Calculated properties

When SnC (tin carbide) (P6$_{3}$mc, #186) (-3% [1$\bar{1}$00] uniaxial strain) is calculated with HSE03, the calculated E$_{g}$ is 1.50 eV. When RuNbO4 (Cmmm) is calculated with LDA (VWN), the calculated E$_{g}$ is 0.00 eV. Measurements on C (diamond, Fd-3m) at ambient pressure find a band gap of 5.47 eV (300 K). We ran GFN1-xTB (tight binding) on cubic diamond (carbon) (at a pressure of 6 GPa) and found that its calculated E$_{g}$ is 6.08 eV. When a nanosheet of InTe (indium monotelluride) (strained +2% along both in-plane axes) is calculated with GGA-PBEsol, the calculated E$_{g}$ is 1.29 eV. When CaCu5-type LaCo5 (P6/mmm) (at 12 GPa) is calculated with GGA-PBE, the calculated E$_{g}$ is 0.00 eV. We ran HSE06 on ordered Ga$_{0.25}$In$_{0.75}$N (P3m1, #156) and found that its calculated E$_{g}$ is 1.00 eV. When InAl$_{4}$BN$_{6}$ (P3m1, #156) is calculated with HSE06@PBE, the calculated E$_{g}$ is 2.28 eV. When Ta2WMo2 (C2/m) (+0.5% biaxial strain in the (001) plane) is calculated with GGA-PBEsol, the calculated E$_{g}$ is 0.00 eV. We ran HSE06@PBE on ordered Al$_{0.75}$Ga$_{0.25}$H$_{3}$ (R$\bar{3}$m, #166) and found that its calculated E$_{g}$ is 3.14 eV. In the lab, unstrained GeO2 (rutile, P42/mnm) shows an optical gap of 5.35 eV (direct-allowed transition). We ran HSE06@PBE on argutite (germania) ((001)-plane biaxial strain: +1%) and found that its calculated E$_{g}$ is 3.32 eV. Experimentally, HfO2 (phase not stated) has a band gap of 5.6 eV. When HfO2 (Pca21) is calculated with PBE0@PBE, the calculated E$_{g}$ is 7.03 eV. In the lab, GaAs (phase not stated) shows a band gap of 1.42 eV (approximate, undoped). When wurtzite gallium arsenide (at a pressure of 2 GPa) is calculated with GGA-PBEsol, the calculated E$_{g}$ is 0.63 eV. Measurements on unstrained HfSiO4 (amorphous) find a band gap of 6.0 eV. We ran GW (G0W0@PBE) on HfSiO$_{4}$ (hafnium silicate) (Cmmm, #65) ((100)-plane biaxial strain: +1.2%) and found that its calculated E$_{g}$ is 3.70 eV. When Cu2Sb-type dimanganese antimonide ((001)-plane biaxial strain: -1.6%) is calculated with LDA, the calculated E$_{g}$ is 0.00 eV. We ran rev-vdW-DF2 on GaI (C2/m) and found that its calculated E$_{g}$ is 0.94 eV. When Cd$_{3}$SnS$_{2}$Te$_{2}$ (P4/mmm, #123) (at a pressure of 1 GPa) is calculated with LDA, the calculated E$_{g}$ is 0.00 eV. We ran LDA on VSnS$_{4}$ (P2/m, #10) (uniaxial [001] strain of +1.6%, laterally clamped) and found that its calculated E$_{g}$ is 0.00 eV. When SiO2 (quartz, P3121) at ambient pressure is measured, the band gap is 9.0 eV (approximate). We ran HSE06@PBE on α-quartz silica (P3$_{1}$21, #152) (at a pressure of 10 GPa) and found that its calculated E$_{g}$ is 8.17 eV. Experimentally, unstrained Ba2YNbO6 (Fm-3m) has a band gap of 3.8 eV (powder, diffuse reflectance). When Ba2YNbO6 (Fm-3m) (-0.75% biaxial strain in the (001) plane) is calculated with GGA-PBEsol, the calculated E$_{g}$ is 3.01 eV. When Ru$_{2}$P (diruthenium phosphide) (Fm$\bar{3}$m, #225) is calculated with GGA-PBEsol, the calculated E$_{g}$ is 0.00 eV. We ran HSE06 on ordered Sn$_{0.3125}$Ge$_{0.6875}$ (Pm, #6) ((001)-plane biaxial strain: +0.8%) (remark: doubtful: the step to a band edge, which was taken from another method's bands, may not hold here) and found that its calculated E$_{g}$ is 0.00 eV. We ran GFN1-xTB (tight binding) on GeSi5 (Cm) (+2.4% biaxial strain in the (001) plane) and found that its calculated E$_{g}$ is 0.40 eV. We ran GGA-PBE on CaMn$_{2}$O$_{4}$ (C2/c, #15) and found that its calculated E$_{g}$ is 1.56 eV. Experiment gives SnSe2 (P-3m1) a band gap of 1.03 eV (n-type). We ran HSE06@PBE on 1T-tin diselenide (-0.75% [1$\bar{1}$00] uniaxial strain) and found that its calculated E$_{g}$ is 0.89 eV. When CaHF (calcium hydride fluoride) (F$\bar{4}$3m, #216) (in the unit cell of CdHF) is calculated with HSE06@PBE, the calculated E$_{g}$ is 6.28 eV. Experiment gives Ta2O5 (phase not stated) a band gap of 4.0 eV (n-type). We ran AM05 on Ta$_{2}$O$_{5}$ (tantala) (I4/mmm, #139) and found that its calculated E$_{g}$ is 1.60 eV. When HfSSe (R3m, #160) is calculated with PBE0@PBE, the calculated E$_{g}$ is 1.45 eV. When ordered PbZr$_{0.5}$Ti$_{0.5}$O$_{3}$ (R3m, #160) ((0001)-plane biaxial strain: +1.6%) is calculated with GGA-PBE, the calculated E$_{g}$ is 2.64 eV. When BaGaGeH (P3m1, #156) is calculated with GGA-PBEsol, the calculated E$_{g}$ is 0.00 eV. In the lab, HgS (P3121) shows a band gap of 2.0 eV (hexagonal, 300 K). We ran r²SCAN+D3(BJ) on HgS (mercury sulfide) (P3$_{1}$21, #152) and found that its calculated E$_{g}$ is 0.00 eV. When CaZrMoO$_{6}$ (P312, #149) is calculated with LAK, the calculated E$_{g}$ is 3.11 eV. We ran HSE06@PBE on Al$_{4}$N$_{3}$F$_{3}$ (C2, #5) ((001)-plane biaxial strain: -2%) and found that its calculated E$_{g}$ is 4.39 eV.